We ran r2SCAN on SrBiI [P4/nmm] and found that its least plasma energy over polarisations is 0.37 eV, its share of sunlight that a flat surface absorbs is 42 %, its plasmonic quality −ε1/ε2 at 633 nm is 0.49, its reflectance at 633 nm is 68 % and its transmittance of daylight through a film 10 nm thick is 86 %.
We ran PBE on ZrOs$_2$ [I4/mmm] and found that its magnetic moment is 0.00 μB/atom.
We ran r2SCAN on KNa2VO4 [P21/m] and found that its density is 2.72 g/cm³ and its cohesive energy is 4.72 eV/atom.
We ran r2SCAN on Na$_2$B$_2$O$_3$(OH)$_2$ [C2] and found that its theoretical least direct gap is 5.44 eV.
We ran DD-r²SCANH with spin-orbit coupling on double perovskite Ba$_2$MgTeO$_6$ and found that its theoretical band gap is 5.30 eV.
When Ba$_2$AsI [R-3m] is calculated with DD-r²SCANH with spin-orbit coupling, the theoretical band gap is 2.25 eV.
We ran r2SCAN on monazite-type BiPO$_4$ (temperature: 300) and found that its lattice thermal conductivity in its best direction at 300 K by the Boltzmann equation in r2SCAN is 1.78 W/(m K), its mean lattice thermal conductivity with one isotope of each element at 300 K by the Boltzmann equation in r2SCAN is 1.46 W/(m K), its share of the heat-carrying phonons' scattering that is by four-phonon collisions at 300 K by the Boltzmann equation in r2SCAN is 14 % and its free path beyond which half of the heat is carried at 300 K by the Boltzmann equation in r2SCAN is 3.0 nm.
When Y$_3$Se$_4$ [Pm-3m] is calculated with r²SCAN+rVV10, the formation energy is -2.09 eV/atom.
When V2C [Pnnm] is calculated with r2SCAN, the magnetic moment is 0.00 μB/atom.
We ran PET-OMat on YbAuCd [P-62m] and found that its rise of pressure for each kelvin at fixed volume and 300 K by a learned potential is 3.04 MPa/K.
We ran r²SCAN, of the electrons alone, at long wavelengths on GeCl$_2$ [Pnma] and found that its refractive index is 1.972 and its birefringence is 0.324.
We ran PBEsol on Sr$_2$Zn$_2$Br [P6$_3$/mmc] and found that its theoretical band gap is 0.00 eV.
We ran HSE06 on Na$_3$LiTi$_2$O$_6$ [C2/c] (remark: without LO-TO splitting) and found that its highest zone-center phonon is 724 cm-1.
When LaNiP [P63/mmc] (element: Ni) is calculated with r2SCAN, the mean screening shift of Ni 2p3/2 is -0.03 eV.
When Mg2ZnAs2 [P42/nmc] is calculated with HSE06, the formation energy is -0.50 eV/atom.
When Ge$_2$H [R-3m] is calculated with HSE06+D3, the magnetic moment is 0.00 μB/atom.
In the lab, CsGaCl4 (Pnma) shows a volume of 31.91 Å³/atom (diffraction). When CsGaCl$_4$ [I4$_1$/a] is calculated with r²SCAN+rVV10, the volume is 32.9 Å³/atom.
We ran r2SCAN on Li$_3$Sn [R-3m] and found that its share of sunlight that a flat surface absorbs is 53 %, its plasmonic quality −ε1/ε2 at 555 nm is 0.00, its reflectance at 555 nm is 29 %, its transmittance of daylight through a film 10 nm thick is 45 %, its contrast of the reflectance between polarisations at 555 nm is 28 points and its ratio of the second-greatest to the greatest of the three principal plasma energies is 1.
When Mg$_2$Sn(CN$_2$)N$_2$ [I-4m2] is calculated with HSE06, the volume is 13.8 Å³/atom.
When KScCr$_2$O$_8$ [C2/m] is calculated with r2SCAN, the formation energy is -2.37 eV/atom.
We ran r2SCAN on Na2RhH3 [Immm] and found that its formation energy is -0.29 eV/atom.
When Ba$_2$ZnN$_2$ [I4/mmm] is calculated with r²SCAN+rVV10 with independent particles and HSE06's gap, at long wavelengths, the long-wave birefringence by independent particles is 0.674 and the long-wave refractive index by independent particles is 2.50.
In experiments on Zr3Al2 (P42/mnm), the density is 5.34 g/cm³ (X-ray density). When Zr$_3$Al$_2$ [P4$_2$/mnm] is calculated with r2SCAN, the density is 5.31 g/cm³, the energy above competing phases is 37 meV/atom, the cohesive energy is 5.29 eV/atom and the states at Fermi level is 0.96 per eV per atom.
We ran PBEsol on Li$_2$RhBi [F-43m] and found that its density is 8.43 g/cm³ and its states at Fermi level is 0.48 per eV per atom.